When YScSi2O7 [C2] (-0.75% biaxial strain in the (001) plane) is calculated with DFT-PBE, the mean atomic volume is 12.4 Å³/atom. We ran revPBE on CoNi3Si8 [Pmmm] (+3.38% shear strain between [001] and [100]) and found that its computed Eg is 0.00 eV. We ran PET-OMat-S (machine-learned potential) on a two-dimensional (2D) nanosheet of Sb2S3 and found that its average two-dimensional elastic modulus E2D is 54.73 N/m. When GeSiO4 [I-4] is calculated with GW (G₀W₀@PBE), the computed Eg is 7.70 eV. When K5AuO2I2 (Pbam) at ambient pressure is measured, the volume is 27.84 Å³/atom (diffraction). When K5AuO2I2 [Pbam] (at 4 GPa) is calculated with PET-OMat-S+D3(BJ) (machine-learned potential), the mean atomic volume is 24.4 Å³/atom. We ran Stillinger-Weber (force field) on Cd2ZnSe3 [I-4m2] and found that its single-crystal elastic constant C44 is 32.02 GPa, its ν (Hill average) is 0.278, its polycrystalline P-wave velocity is 4.159 km s⁻¹, its transverse wave speed cT in a polycrystalline solid is 2.306 km s⁻¹ and its θD^el is 258.4 K. When Ti4TeS3 [P-6m2] (+1.5% shear strain between [1-100] and [11-20]) is calculated with DFT-PBE, the D(E) averaged from about 0.2 eV below to about 0.2 eV above EF is 0.624 states/eV per atom, the E_strain is 0.671 meV/atom and the shear stress τ is 0.876 GPa. We ran SevenNet-0 (machine-learned potential) on CaSrNF [R3m] and found that its mean atomic volume is 17.7 Å³/atom. In experiments on Nb4N3 (I4/mmm), a = 4.386, c = 8.683 Å (γ). In experiments on NbN0.75 (alloy, γ, I4/mmm), the density is 8.32 g/cm³ (pycnometric). When gamma-Nb4N3 [I4/mmm] is calculated with DFT-PBEsol, the lattice parameter along the a axis is 4.359 Å, the lattice parameter c is 8.581 Å, the mass per unit volume is 8.426 g/cm3 and the average nearest-neighbor distance is 2.155 Å. We ran PBE+D3(BJ) on W2Mo2SSe7 [Cm] (+1.5% biaxial strain in the (100) plane) and found that its lattice parameter along the a axis is 25.90 Å, its unit-cell parameter b is 3.310 Å, its lattice parameter c is 5.732 Å, its mass per unit volume is 7.930 g/cm3, its average nearest-neighbor distance is 2.507 Å and its minimum distance from W to its nearest neighbors is 2.419 Å. When Hf3Ti2NbN6 [Amm2] (+3.38% shear strain between [001] and [010]) is calculated with DFT-PBE, the average nearest-neighbor distance is 2.180 Å, the minimum distance from N to its nearest neighbors is 2.157 Å and the distance from N to its farthest first-shell neighbor is 2.276 Å. When CuPt-ordered In2PAs [R3m] is calculated with DFT (r2SCAN), the computed Eg is 0.47 eV. We ran revPBE on TiBiFe2O6 [R3] and found that its total magnetic moment per atom is 0.01 μB per atom. We ran PET-OMAD-S (machine-learned potential) on SnSi3 [P-4m2] (on the lattice of GeSi3) and found that its K0 is 119 GPa. When BaPbHf2O6 [Pmm2] (+0.8% uniaxial strain along [001]) is calculated with HSE06@PBE, the computed Eg is 4.96 eV. We ran DFT (LDA) on Mo2SSe3 [P-3m1] and found that its computed Eg^dir is 1.433 eV. When SnTe2 [Fd-3m] is calculated with DFT-PBE (remark: doubtful: it includes the strain energy of another functional's geometry), the formation enthalpy is -0.06 eV per atom. When FeMn [P4/mmm] is calculated with CHGNet 0.3.0 (machine-learned potential), the mean atomic volume is 10.5 Å³/atom. We ran DFT-PBEsol on ScTaNb2Mn2 [Imm2] (-2% biaxial strain in the (001) plane) and found that its lattice parameter along the a axis is 4.993 Å, its unit-cell parameter b is 5.275 Å, its lattice parameter c is 7.129 Å, its mass per unit volume is 9.224 g/cm3, its average nearest-neighbor distance is 2.647 Å and its minimum distance from Nb to its nearest neighbors is 2.541 Å. We ran DFT-PBE on Na2VO3 [Cmc2_1] and found that its computed Eg is 0.58 eV. We ran DFT-PBE on In3Ga4As3Sb4 [R3m] (-1.5% uniaxial strain along [0001]) and found that its lattice parameter along the a axis is 4.401 Å, its lattice parameter c is 74.19 Å, its mass per unit volume is 5.343 g/cm3, its average nearest-neighbor distance is 2.620 Å, its minimum distance from Ga to its nearest neighbors is 2.475 Å and its distance from Ga to its farthest first-shell neighbor is 2.687 Å. When GeS [R3m] (-3% biaxial strain in the (0001) plane) is calculated with rev-vdW-DF2, the strain component in the direction normal to (0001) is 4.590 %. We ran WC on BaBi2Pb [P4/mmm] and found that its mean atomic volume is 32.6 Å³/atom. In the lab, unstrained NbN (hexagonal epsilon-NbN, P63/mmc) shows a bulk modulus of 360 GPa (powder, synchrotron XRD in diamond-anvil cell). We ran DFT-PBE on WC-type NbN (on the lattice of WN) and found that its K0 is 395 GPa.